hybrid DFT (HSE06) predicts that ZnAl2O4 in P-42m (on the lattice of CdAl2O4) has a computed band-gap energy of 4.12 eV.
PBEsol+D3(BJ) predicts that GaAlCuLiSe4 in Aem2, no. 39 has a computed band-gap energy of 0.49 eV.
GW (G₀W₀@r²SCAN) predicts that La3FeO6 in Cmc21 has a computed band-gap energy of 4.48 eV.
HISS gives TlZn4Cu5 in P4/mmm, no. 123 a computed band-gap energy of 0.00 eV.
Measurements on WSSe (R3m) find an optical gap of 1.77 eV (film, 1 layer, 295 K, micro-photoluminescence peak). DD-RSH-CAM gives WSSe in P3m1 (P3m1 order with 13% unlike pairs) a computed band-gap energy of 1.51 eV.
SCAN gives SnPb2CaTe3S in Pm, no. 6 a computed band-gap energy of 0.83 eV.
DFT (PBEsol) predicts that PdTiSi in P-62m, no. 189 has a computed band-gap energy of 0.00 eV.
HSE06+D3(BJ) predicts that ZrHf2S5Se in P3m1, no. 156 has a computed band-gap energy of 1.25 eV.
r²SCAN50 predicts that Zn2CdHgTeSe3 in Pm, no. 6 has a computed band-gap energy of 3.09 eV.
ωB97X gives Cu4CdHgCl8 in Amm2 (on the lattice of Cu4CdHgBr8) a computed band-gap energy of 6.79 eV.
DFT (PBEsol) gives ZnCdNi2Se4 in I-42m, no. 121 a computed band-gap energy of 0.00 eV.
hybrid DFT (HSE06) predicts that ZnPbMg2Te4 in Pm, no. 6 (under uniaxial strain of +1.5% in the [100] direction, other dimensions fixed) has a computed band-gap energy of 1.26 eV.
GAM gives V2NiCoSb4 in P-31m, no. 162 a computed band-gap energy of 0.00 eV.
hybrid DFT (HSE06) predicts that CsNaZnS2 in C2/c (-3% uniaxial strain along [100]) has a computed band-gap energy of 3.53 eV.
PBEsol+DMFT gives CrMo2NbN4 in P3m1, no. 156 a computed band-gap energy of 0.00 eV.
hybrid DFT (HSE06) gives ZrSiSe4 in I4_1/amd, no. 141 a computed band-gap energy of 1.59 eV.
HSE06+D3 gives I2Br in C2 (+1% uniaxial strain along [100], other dimensions held) (remark: doubtful: it relaxed to a cell whose proportions differ from the given one's by over 8%) a computed band-gap energy of 2.27 eV.
hybrid DFT (HSE06) gives Zn2LaSi2 in P4/mmm (on the lattice of Mg2LaSi2) a computed band-gap energy of 0.00 eV.
DFT (PBEsol) predicts that Ge4Si5C3 in P3m1, no. 156 (+1.6% (0001) biaxial strain, out-of-plane dimension fixed) has a computed band-gap energy of 0.00 eV.
PBE0 gives Ba4As2S in Fd-3m, no. 227 a computed band-gap energy of 2.17 eV.
mBJ gives Sn3SiS4Se4 in P2/m, no. 10 (+1.5% (100) biaxial strain, out-of-plane dimension fixed) a computed band-gap energy of 1.44 eV.
sX-LDA predicts that CuPdRhZr in Pmmm, no. 47 has a computed band-gap energy of 0.00 eV.
hybrid DFT (HSE06) predicts that CrNa3H6 in C2/m, no. 12 (-1.5% (001) biaxial strain, out-of-plane dimension fixed) has a computed band-gap energy of 4.46 eV.
N12-SX predicts that Rb2Si2Se5 in C2/c, no. 15 has a computed band-gap energy of 3.53 eV.
hybrid DFT (HSE06) predicts that HfBaAs2O8 in P-3m1, no. 164 (lattice fixed to that of BaHfP2O8) has a computed band-gap energy of 6.37 eV.
Measurements on S (Fddd) at ambient pressure find a band gap of 2.6 eV (300 K). HSE06+D3(BJ) gives S in I4/mmm (at 1 GPa) a computed band-gap energy of 0.00 eV.
hybrid DFT (HSE06) gives AlZn7Ca2 in P-4m2, no. 115 a computed band-gap energy of 0.00 eV.
r²SCAN+rVV10 gives V2HfSe6 in C2/m, no. 12 a computed band-gap energy of 0.00 eV.
HSEsol predicts that Sr4SbAsBr2 in P21/m has a computed band-gap energy of 1.46 eV.
hybrid DFT (HSE06) predicts that Zn2Ni4Y3 in C2/m, no. 12 has a computed band-gap energy of 0.00 eV.
SCAN gives SnCdPb2Se2S2 in Pm, no. 6 a computed band-gap energy of 0.00 eV.
GAM gives Ti4W in C2/m, no. 12 a computed band-gap energy of 0.00 eV.